Simulation summary

LDA run on alpha-germanium finished: compression modulus = 73 GPa; vs observed: bulk modulus 75.8 GPa (diamond cubic)
PBE run on TiSiO4 (titanium orthosilicate) in F-43m finished: compression modulus = 111 GPa
PET-OMat-S (machine-learned potential) run on Co2NiAg in I4/mmm finished: compression modulus = 160 GPa
MACE-MPA-0 (machine-learned potential) run on wurtzite aluminum arsenide in P6_3mc, on the lattice of GaAs finished: compression modulus = 82 GPa; vs observed: unstrained AlAs (zincblende, F-43m): bulk modulus 74.4 GPa
PBEsol run on ThGa in Cmcm finished: compression modulus = 85 GPa
SevenNet-l3i5 (machine-learned potential) run on HfZrS4 in P2_1/m finished: compression modulus = 72 GPa
MACE-MPA-0 (machine-learned potential) run on TiNbCo6 in P-6m2 finished: compression modulus = 205 GPa
MACE-MPA-0 (machine-learned potential) run on Cu2AlGaO4 in P-3m1 finished: compression modulus = 151 GPa
PET-OMat-S (machine-learned potential) run on CrZrCN in R3m (remark: not the ground state) finished: compression modulus = 232 GPa
r²SCAN+rVV10 run on GeS (germanium monosulfide) in Fm-3m finished: compression modulus = 71 GPa; vs observed: GeS (alpha-SnS type, Pnma): bulk modulus 40.7 GPa
MACE-MPA-0 (machine-learned potential) run on Sr2LaIrO6 in R-3 finished: compression modulus = 115 GPa
PBE run on Mg2TeSe in P-6m2 finished: compression modulus = 52 GPa